Simulation summary

formula  symmetry  case  theory  remark  result  experiment
MnIr$_3$  Pm$\bar{3}$m, No. 221  -  PBEsol+SOC  -  DOS within ~0.2 eV of E$_F$ 0.911 states/eV per atom; highest spin moment of any atom 2.340 Bohr magnetons; largest magnitude of the atomic orbital moment μ$_L$ 0.120 Bohr magnetons  -
Gd$_2$CuO$_4$ (gadolinium cuprate)  I4/mmm, No. 139  -2.4% uniaxial strain along [100]  PBEsol  -  DOS within ~0.2 eV of E$_F$ 0.111 states/eV per atom; spin polarization near the Fermi level 11.46 %; highest spin moment of any atom 6.772 Bohr magnetons; elastic strain energy 4.766 meV atom⁻¹; σ (uniaxial, tension positive) -5.004 GPa  -
La2YAg  I4/mmm  -  PBEsol  -  DOS within ~0.2 eV of E$_F$ 1.282 states/eV per atom  -
anti-CdI2-type dititanium oxide  -  +4.5% shear strain between [0001] and [1-100]  TM  -  DOS within ~0.2 eV of E$_F$ 0.360 states/eV per atom; avg. Fermi velocity v$_F$ 3.927 10⁵ m/s; elastic strain energy 8.527 meV atom⁻¹; shear stress 4.915 GPa  -
EuZnSbF  P4/nmm, No. 129  -  PBEsol+SOC  -  DOS within ~0.2 eV of E$_F$ 1.266 states/eV per atom; highest spin moment of any atom 6.576 Bohr magnetons; largest magnitude of the atomic orbital moment μ$_L$ 0.206 Bohr magnetons  -
1T-CrTe2  P-3m1  on the lattice of NbTe2  r2SCAN+SOC  -  DOS within ~0.2 eV of E$_F$ 0.443 states/eV per atom; highest spin moment of any atom 3.086 Bohr magnetons; largest magnitude of the atomic orbital moment μ$_L$ 0.004 Bohr magnetons  -
Hf$_3$TiCu$_2$  Amm2, No. 38  -  rVV10  -  DOS within ~0.2 eV of E$_F$ 0.564 states/eV per atom  -
Au2CuIn  Pmmn  -  r2SCAN+SOC  -  DOS within ~0.2 eV of E$_F$ 0.299 states/eV per atom  -
MnP-type NiSi  Pnma  +2.25% shear strain between [001] and [010]  HSE06  -  DOS within ~0.2 eV of E$_F$ 0.187 states/eV per atom  -
Ba$_2$RuCdN  P4/mmm, No. 123  -  r2SCAN+SOC  -  DOS within ~0.2 eV of E$_F$ 0.519 states/eV per atom  -
Bi2K2RbHg3  P3m1, #156  -  PBEsol  -  DOS within ~0.2 eV of E$_F$ 0.333 states/eV per atom  -
Ir$_4$Co$_5$Ni  P$\bar{6}$m2, No. 187  -  MS-B86bl  -  DOS within ~0.2 eV of E$_F$ 1.040 states/eV per atom; spin polarization near the Fermi level -21.35 %; highest spin moment of any atom 1.882 Bohr magnetons  -
D019 Fe$_3$Ge  P6$_3$/mmc, No. 194  +1.2% uniaxial strain along [0001]  PBEsol  -  DOS within ~0.2 eV of E$_F$ 0.706 states/eV per atom; spin polarization near the Fermi level -25.73 %; highest spin moment of any atom 2.090 Bohr magnetons; elastic strain energy 1.427 meV atom⁻¹; σ (uniaxial, tension positive) 3.520 GPa  unstrained Fe3Ge (hexagonal kagome, Mn3Sn type, P63/mmc): ordered moment 2 μB (for Fe)
Cr3Co4Si  I4/mmm  -  PBEsol  -  DOS within ~0.2 eV of E$_F$ 0.790 states/eV per atom; spin polarization near the Fermi level 82.74 %; highest spin moment of any atom 1.914 Bohr magnetons; magnetocrystalline anisotropy energy (MAE, easy axis positive) -0.004 meV atom⁻¹; K$_{MCA}$ (> 0 for an easy axis) -0.065 MJ/m³; orbital magnetic moment of the most magnetic element -0.005 Bohr magnetons  -
AuCu2Te6  P-31m  with the lattice vectors of Pd2AuTe6  r²SCAN  -  DOS within ~0.2 eV of E$_F$ 0.518 states/eV per atom  -
V6Ga2C  I4/mmm  -  BEEF-vdW  doubtful: the cell's symmetry or starting geometry may have kept it from a lower structure  DOS within ~0.2 eV of E$_F$ 0.858 states/eV per atom  -